formula, symmetry, case, functional, remark, result, observed
Ge1 O8 Si3, "P-4, tetragonal", "neutral vacancy on the O sublattice (next to 1 Ge and 1 Si), 24-atom cell", PBEsol, -, computed width of the largest electronic gap close to EF 4.959 eV; computed HOMO-LUMO gap 4.959 eV, -
GaAl2N3, P63mc, "Si substituting for Ga, 25% Si", HSE06, doubtful, computed width of the largest electronic gap close to EF 2.636 eV; cell spin magnetic moment 0.185 μB; largest local spin magnetic moment μ_spin 0.041 μB, "GaAl2N3 (alloy, P63mc): band gap 4.87 eV (film, optical transmittance and reflectance)"